HSE06 hybrid DFT predicts that LiBaAgS2 in I-4m2 has a calculated minimum vertical gap between the valence and conduction bands of 2.30 eV, a density of 4.86 g cm⁻³ and an energy above the lowest-energy combination of other phases of 49 meV per atom. HSE06 hybrid DFT gives Zn<sub>3</sub>ScN<sub>3</sub> in P6<sub>3</sub>/mmc, hexagonal a calculated minimum vertical gap between the valence and conduction bands of 1.86 eV, a density of 5.87 g cm⁻³ and an energy above the lowest-energy combination of other phases of 44 meV per atom. HSE06 hybrid DFT predicts that Rb<sub>2</sub>OsO<sub>2</sub>Br<sub>4</sub> in I4/mmm, tetragonal has a calculated minimum vertical gap between the valence and conduction bands of 2.88 eV. HSE06 hybrid DFT predicts that IrSiS in P21/c has a calculated minimum vertical gap between the valence and conduction bands of 1.97 eV. r2SCANh gives orthorhombic thallium iodide a calculated minimum vertical gap between the valence and conduction bands of 2.98 eV, a calculated E<sub>gap</sub> with SO coupling of 2.48 eV, a density of 6.83 g cm⁻³ and an energy above the lowest-energy combination of other phases of -174 meV per atom. In experiments on it, the band gap is 2.87 eV (single crystal, 2 K, polarised reflectance), the band gap is 2.8 eV and the density is 7.09 g/cm³ (288 to 298 K). PBE0 gives Cs<sub>2</sub>LiLuF<sub>6</sub> in Fm-3m, cubic a calculated minimum vertical gap between the valence and conduction bands of 10.02 eV, a density of 5.42 g cm⁻³ and an energy above the lowest-energy combination of other phases of 41 meV per atom. DFT (PBE) gives CaBeSiO<sub>4</sub> in Cc, monoclinic a calculated minimum vertical gap between the valence and conduction bands of 5.03 eV. r2SCAN+U gives Li2Mn3SbO8 in C2/m a calculated minimum vertical gap between the valence and conduction bands of 0.94 eV.